Computed values

PBE predicts that rhombohedral Sb in R-3m (+1.5% uniaxial strain along [0001]) has a volume per atom of 32.1 Å³/atom. When unstrained Sb (R-3m) is measured, the volume is 29.96 Å³/atom (4 K, diffraction).

PET-OMat-S (machine-learned potential) gives Cu2NiSn in Cmcm a volume per atom of 13.8 Å³/atom. When Cu2NiSn (Fm-3m) is measured, the volume is 13.26 Å³/atom (diffraction).

PBEsol gives HgMgTe3Zn in #156 (P3m1 order with 50% unlike pairs) a volume per atom of 31.8 Å³/atom.

MACE-MPA-0 (machine-learned potential) predicts that Pd8In3Sb in P-6m2 has a volume per atom of 17.4 Å³/atom.